{"compound": "tetragonal Al2PdRh", "space_group": "P4/mmm, no. 123", "method": "DFT (r2SCAN)", "mean Bader basin volume V_Bader of Rh [Å3]": 22.5, "mean Bader basin volume V_Bader of Pd [Å3]": 20.9, "mean Bader basin volume V_Bader of Al [Å3]": 5.8}
{"compound": "orthorhombic Br4LiNa2Tl", "space_group": "Cmcm, no. 63", "method": "r²SCAN shifted to the HSE06 gap + SOC", "E_onset (direct absorption, α = 1/μm) [eV]": 4.61, "calculated absorption onset relative to the band gap [eV]": 0.12, "E_onset (direct absorption, α = 10/μm) [eV]": 4.70, "optical absorption coefficient for vertical transitions at a wavelength of 589 nm [per μm]": 0.00, "maximum theoretical PV efficiency for a 0.5-micrometer-thick absorber (direct absorption only) [%]": 0.0}
{"compound": "monoclinic Cs2Hg5", "space_group": "C2/m, no. 12", "method": "DFT (r2SCAN)", "Hg 5d contribution to N(EF) in states per eV per Hg atom": 0.003}
{"compound": "monoclinic GeRhS3", "space_group": "C2/m, no. 12", "method": "hybrid DFT (HSE06)", "calculated smallest direct band-gap energy Eg,dir [eV]": 1.25, "calculated band gap in the presence of spin-orbit coupling [eV]": 1.14}
{"compound": "Ni2CuZn9", "space_group": "P-1", "method": "DFT (r2SCAN)", "occupation n_3d per Ni atom": 9.1, "Ni 3d-band center vs. EF (occupied states) [eV]": -1.76, "occupation n_3d per Cu atom": 9.8, "Cu 3d-band center vs. EF (occupied states) [eV]": -3.61, "occupation n_3d per Zn atom": 10, "Zn 3d-band center vs. EF (occupied states) [eV]": -7.92}
{"compound": "rhombohedral IrMgSrZn", "space_group": "R3m, no. 160", "method": "DFT (r2SCAN)", "volume-normalised absorption cross-section of a small spherical particle in water over 400–700 nm [μm²/μm³]": 17, "volume-normalised absorption cross-section of a small spherical particle in water over 700–1350 nm [μm²/μm³]": 8.5}
{"compound": "CeRuSiH", "space_group": "P4/nmm", "method": "DFT (r2SCAN)", "maximum spin moment within an atomic sphere [μB]": 0.84, "observed": "ordered moment 1.68 μB (for Ce, 1.5 K, neutron powder diffraction)"}
{"compound": "tetragonal Br7CsHg2Rb2", "space_group": "I4/mmm, no. 139", "method": "hybrid DFT (HSE06)", "calculated energy band gap [eV]": 0.8}
{"compound": "orthorhombic ordered Ba0.5Ca0.5Mg5", "space_group": "Pmmm, no. 47", "method": "DFT (r2SCAN)", "volume [Å³/atom]": 28}
{"compound": "triclinic C11H11Fe2NO7S2", "space_group": "P-1, no. 2", "method": "r²SCAN+rVV10", "average Bader charge of N [e]": -1.11, "average Bader charge of H [e]": 0.04, "average Bader charge of Fe [e]": 0.79, "average Bader charge of C [e]": 0.72, "average Bader charge of O [e]": -1.19, "average Bader charge of S [e]": -0.27}
{"compound": "trigonal BiO6SbTi", "space_group": "P-31c, no. 163", "method": "r²SCAN shifted to the HSE06 gap", "E_onset (direct absorption, α = 1/μm) [eV]": 3.88, "calculated absorption onset relative to the band gap [eV]": 0.91, "E_onset (direct absorption, α = 10/μm) [eV]": 4.10, "optical absorption coefficient for vertical transitions at a wavelength of 589 nm [per μm]": 0.00, "maximum theoretical PV efficiency for a 0.5-micrometer-thick absorber (direct absorption only) [%]": 1.5}
{"compound": "Li2UZrO6", "space_group": "R3", "method": "hybrid DFT (HSE06)", "calculated energy band gap [eV]": 3.9}
{"compound": "tetragonal Nb4PtTa5", "space_group": "P4/mmm, no. 123", "method": "DFT (r2SCAN)", "occupation n_5d per Ta atom": 3.9, "Ta 5d-band center vs. EF (occupied states) [eV]": -1.89, "occupation n_4d per Nb atom": 4.3, "Nb 4d-band center vs. EF (occupied states) [eV]": -1.76, "occupation n_5d per Pt atom": 8.8, "Pt 5d-band center vs. EF (occupied states) [eV]": -4.39}
{"compound": "monoclinic Cl4InKZn", "space_group": "P21/m, no. 11", "method": "r²SCAN+rVV10", "shear elastic modulus [GPa]": 4.8, "Young's modulus of elasticity [GPa]": 13.2, "ν": 0.37, "theoretical density [g/cc]": 3.12, "bulk modulus under hydrostatic loading [GPa]": 16.2, "universal elastic anisotropy index": 11}
{"compound": "trigonal CaF6SnZn", "space_group": "P312, no. 149", "method": "DFT (r2SCAN)", "hole effective mass mh* in the (001) plane [mₑ]": 1.4, "c-axis hole mass mh,c [mₑ]": 1.4}
{"compound": "orthorhombic Ba3PtS2", "space_group": "Immm, no. 71", "method": "r²SCAN+rVV10", "volume [Å³/atom]": 32}
{"compound": "tetragonal PVZr", "space_group": "P4/nmm, no. 129", "method": "DFT (r2SCAN)", "nearest-neighbour V–P distance [angstrom]": 2.49, "nearest-neighbour Zr–P distance [angstrom]": 2.68}
{"compound": "orthorhombic CdCsLiO7P2", "space_group": "Pmc21, no. 26", "method": "DFT (r2SCAN)", "11 component of the elastic stiffness tensor in Voigt notation [GPa]": 77.1, "12 component of the elastic stiffness tensor in Voigt notation [GPa]": 39.2, "13 component of the elastic stiffness tensor in Voigt notation [GPa]": 40.4, "22 component of the elastic stiffness tensor in Voigt notation [GPa]": 80.8, "23 component of the elastic stiffness tensor in Voigt notation [GPa]": 29.3, "33 component of the elastic stiffness tensor in Voigt notation [GPa]": 76.3}
{"compound": "C6H18Mn2O16", "space_group": "P-1", "method": "r²SCAN+U+rVV10", "saturation magnetisation μ_0M_s [T]": 0.32}
{"compound": "ZrAl2Ge", "space_group": "I4/mmm", "method": "DFT (r2SCAN)", "ε1 at 633 nm": 13, "dielectric loss factor ε″ at 633 nm wavelength": 33}
{"compound": "monoclinic MoNb2S4Se2", "space_group": "Cm, no. 8", "method": "hybrid DFT (HSE06)", "calculated energy band gap [eV]": 0.0}
{"compound": "PdN2F2", "space_group": "C2/m", "method": "r²SCAN+rVV10", "ΔE(VB1–VB2) [eV]": 0.34}
{"compound": "KMnCrF6", "space_group": "P-31c", "method": "hybrid DFT (HSE06)", "calculated smallest direct band-gap energy Eg,dir [eV]": 5.11}
{"compound": "Ba3YRu2O9", "space_group": "P63/mmc", "method": "DFT (r2SCAN)", "11 component of the elastic stiffness tensor in Voigt notation [GPa]": 215, "12 component of the elastic stiffness tensor in Voigt notation [GPa]": 80.4, "13 component of the elastic stiffness tensor in Voigt notation [GPa]": 89.7, "33 component of the elastic stiffness tensor in Voigt notation [GPa]": 225, "44 component of the elastic stiffness tensor in Voigt notation [GPa]": 43.4}